DFT results

Crystal; Symmetry; Method; Computed band-gap energy [eV]; measured
sulvanite Cu3NbSe4; P-43m, No. 215; HSE06; 2.20; band gap 2.17 eV (powder, diffuse reflectance edge)
Tl6PbI10; P-31c, No. 163; r2SCAN+rVV10; 1.28; -
Na2MoF6; C2/m, No. 12; r2SCAN+U; 1.91; -
CrVO4-type AlPO4; -; GGA-PBE; 4.97; AlPO4 (phase not stated): optical gap 8.1 eV
Ta3As2O10F; C2, No. 5; HSE06; 3.97; -
LaCdSbO; P4/nmm, No. 129; DD-r2SCANH with spin-orbit coupling; 1.23; -
KSr2SbI2; P-3m1, No. 164; HSE06; 1.95; -
CuMnO3; Imm2, No. 44; r²SCAN; 0.16; -
La2Ni2Se; R-3m; r2SCAN+rVV10; 0.00; -
BaSrCrRuO6; F-43m, No. 216; GGA-PBE; 0.08; -
Cm3NiPd2; Pnma, No. 62; r²SCAN; 0.00; -
RbMoBr4; P4/mmm, No. 123; r2SCAN+U+rVV10; 1.69; -